DFT results

optB86b-vdW run on Ni2Si2Zr (I4/mmm) finished: volume = 13.7 Å³/atom; vs experimental value: volume = 13.61 Å³/atom (diffraction)